Computed values

lithium thioantimonate (Li3SbS4) [I-43m, cubic] by LAK -> heat of formation -0.9 eV atom⁻¹
Li6NBr3 [Fm-3m, cubic], at a pressure of 12 GPa by GGA-PBE -> atomic volume 14 A^3/atom; vs measured: Li6NBr3 (Fm-3m) at ambient pressure: volume = 17.59 Å³/atom (diffraction)
Heusler Co2FeIn [Fm-3m] by revPBE -> atomic volume 14 A^3/atom; vs measured: volume = 11.67 Å³/atom (diffraction)
NbWS4 [P-6m2, hexagonal] by GFN1-xTB (tight binding) -> lowest optical-branch frequency at the BZ center (negative for an imaginary mode) 14.78 cm⁻¹
CaCd2As2 [P-3m1] by GGA-PBE -> atomic volume 25 A^3/atom; vs measured: volume = 23.99 Å³/atom (diffraction)
W2MoSi6 [Fmmm, orthorhombic] by PET-OMAD-S (machine-learned potential) -> atomic volume 13 A^3/atom
Y2CdZrO6 [P21/c, monoclinic], under uniaxial strain of -1.5% in the [100] direction by LDA -> theoretical energy gap 2.0 eV
HfMoSe2Te2, sheet by GGA-PBE -> heat of formation -0.6 eV atom⁻¹